{"compound": "AgGa7", "space_group": "Fm-3m", "method": "DFT (r2SCAN)", "bulk elastic modulus [GPa]": 63}
{"compound": "InTi2AlSb4", "space_group": "R3m", "method": "SevenNet-0 (machine-learned potential)", "second-order elastic constant C44 [GPa]": 5.30, "ν_VRH": 0.454, "polycrystalline longitudinal sound velocity [km s⁻¹]": 3.101, "transverse acoustic velocity v_T in polycrystalline form [km s⁻¹]": 0.902, "Debye temperature from elastic wave velocities [K]": 99.54}
{"compound": "AgSeF6", "space_group": "Fm-3m", "method": "DFT (r2SCAN)", "remark": "without LO-TO splitting", "highest phonon wavenumber at q = 0 (without LO–TO splitting) [1/cm]": 474}
{"compound": "Ir2NiGa", "space_group": "P4/mmm", "method": "PBEsol+DMFT", "highest long-lived on-site d-electron moment in the paramagnetic (PM) phase [μ_B]": 0.167, "largest unscreened (instantaneous) d-shell local moment [μ_B]": 1.067, "effective mass enhancement": 1.233}
{"compound": "Mg2HgZn2Te5", "space_group": "R3m", "system": "+6.75% shear deformation between [0001] and [11-20]", "method": "DFT (PBEsol)", "remark": "without LO-TO splitting", "highest phonon wavenumber at q = 0 (without LO–TO splitting) [1/cm]": 279}
{"compound": "Ca4Au2SbP", "space_group": "P2/m", "method": "DFT (PBEsol)", "remark": "without LO-TO splitting", "highest phonon wavenumber at q = 0 (without LO–TO splitting) [1/cm]": 234}
{"compound": "ZrTi3Te8", "space_group": "R-3m", "method": "OFR2", "remark": "doubtful: it includes the strain energy of another functional's geometry", "E_form [eV per atom]": -0.8}
{"compound": "VW2Mo5", "space_group": "I4/mmm", "method": "DFT (PBEsol)", "remark": "without LO-TO splitting", "highest phonon wavenumber at q = 0 (without LO–TO splitting) [1/cm]": 274}
{"compound": "Cd4HgSSe4", "space_group": "R3m", "system": "-0.8% biaxial strain in the (0001) plane", "method": "hybrid DFT (HSE06)", "remark": "without LO-TO splitting", "highest phonon wavenumber at q = 0 (without LO–TO splitting) [1/cm]": 276}
{"compound": "TaCu2Al", "space_group": "Fm-3m", "method": "DFT (PBEsol)", "remark": "without LO-TO splitting", "highest phonon wavenumber at q = 0 (without LO–TO splitting) [1/cm]": 271}
{"compound": "CsVOBr4", "space_group": "C2", "method": "PET-OMAD-S (machine-learned potential)", "volume [Å^3/atom]": 30}
{"compound": "CuAg2SbTe4", "space_group": "Cmmm", "method": "HSE12", "volume [Å^3/atom]": 25}
{"compound": "FeB-type HfSi", "space_group": "Pnma", "observed": "volume = 16.97 Å³/atom (diffraction)", "method": "PET-OMAD-S (machine-learned potential)", "volume [Å^3/atom]": 17}
{"compound": "CdLa2VO6", "space_group": "R-3", "method": "hybrid DFT (HSE06)", "D_calc [g/cm^3]": 6.815, "average nearest-neighbor distance ⟨d_NN⟩ [angstrom]": 2.047, "cell length a [angstrom]": 5.809, "lattice constant c [angstrom]": 13.44, "⟨d⟩ from the Cd site to its 6 NNs [angstrom]": 2.260}
{"compound": "Cu2NiSiS4", "space_group": "I-42m", "method": "DFT (r2SCAN)", "remark": "not the ground state; doubtful: the result may have an error that comes from the set-up or the analysis", "lowest optical phonon frequency at Γ (imaginary shown as negative) [1/cm]": -898.3}
{"compound": "RuRh2Zn", "space_group": "Cmmm", "method": "MACE-MPA-0 (machine-learned potential)", "volume [Å^3/atom]": 14}
{"compound": "TaNi6Sn", "space_group": "P4/mmm", "system": "+2% biaxial strain in the (110) plane", "method": "HISS", "volume [Å^3/atom]": 12}
{"compound": "LaPtAs", "space_group": "Cmcm", "method": "optB86b-vdW", "density of electronic states g(E) within roughly 0.4 eV on either side of the Fermi level [states/eV per atom]": 0.384}
{"compound": "TaZn6Al", "space_group": "P4/mmm", "method": "MACE-MPA-0 (machine-learned potential)", "bulk elastic modulus [GPa]": 99}
{"compound": "Mg4HgO5", "space_group": "C2/m", "method": "DFT (r2SCAN)", "⟨d⟩ from the Hg site to its 6 NNs [angstrom]": 2.362}
{"compound": "lithium hexafluorophosphate", "space_group": "Fm-3m", "method": "DFT (PBEsol)", "lowest optical phonon frequency at Γ (imaginary shown as negative) [1/cm]": -47.05}
{"compound": "MgAl2HfO6", "space_group": "R3", "method": "DFT (r2SCAN)", "second-order elastic constant C33 [GPa]": 291.2, "second-order elastic constant C44 [GPa]": 105.1, "ν_VRH": 0.264, "polycrystalline longitudinal sound velocity [km s⁻¹]": 7.524, "transverse acoustic velocity v_T in polycrystalline form [km s⁻¹]": 4.264, "Debye temperature from elastic wave velocities [K]": 661.8}
{"compound": "Sc2PbSnO6", "space_group": "R3", "system": "+1% biaxial strain in the (0001) plane", "method": "DFT (r2SCAN)", "strain energy [meV atom⁻¹]": 2.487, "half-trace of the in-plane stress tensor (compression negative) [GPa]": 3.042}
{"compound": "Zr2Sb2S", "space_group": "I4/mmm", "method": "PET-MAD-S 1.6 (machine-learned potential)", "remark": "doubtful: it relaxed to a cell whose proportions differ from the given one's by over 8%", "E_form [eV per atom]": -0.6}